First-principles data

| Compound | Space group | System | measured | Theory | Calculated VBM–CBM gap [eV] |
|---|---|---|---|---|---|
| PtAg5 | - | (10-10) slab, thickness ≈ 13 Å, indexed as {11-20} in the underlying hexagonal cell, Hg substituted for the outermost Ag | - | DFT-HSE06 | 0.00 |
| Pd4AgSn | - | (100) slab, roughly 8 angstroms thick, using the ordered phase's crystallographic axes | - | HSE12 | 0.00 |
| ordered In0.5Al0.5S | #62 | - | - | rev-vdW-DF2 | 0.94 |
| NbMoN(100) surface | #129 | 7.7 Å slab | - | DFT-r2SCAN | 0.00 |
| Pd4Ag | #71 | - | - | DFT-HSE06 | 0.00 |
| CaBi2S4 | #166 | - | - | r²SCAN+D3(BJ) | 1.56 |
| Al2BiSbO8(010) surface | #65 | 9.8 Å slab | - | DFT-HSE06 | 2.32 |
| Hg3SSe2 | #36 | - | - | SOGGA | 0.00 |
| Na3Sr3Sb2Bi | P-62m | (10-10) surface, 14.2 Å film | - | r²SCAN+D4 | 0.77 |
| Rb3RhH6(110) surface | #225 | 9.1 Å slab | - | MS0 | 2.37 |
| FeCo3Pt | P21/m | (010) surface, 3.6 Å film | - | DFT-PBEsol | 0.00 |
| ordered Zr0.5Ti0.5O2(100) surface | #113 | 7.1 Å slab | bulk Zr0.5Ti0.5O2 (alloy, Pbcn): band gap = 3.65 eV (diffuse reflectance at room temperature) | HSE12 | 4.82 |
| Cs2TlVSe4(100) surface | #121 | 8.4 Å slab | - | HISS | 2.84 |
| PbHgSn2Se4 | Cccm | - | - | DFT-HSE06 | 0.00 |
| MgY2Se3(100) surface | #139 | 7.9 Å slab | - | DFT-HSE06 | 0.00 |
| Pd2Ga2Cd | #164 | - | - | optPBE-vdW | 0.00 |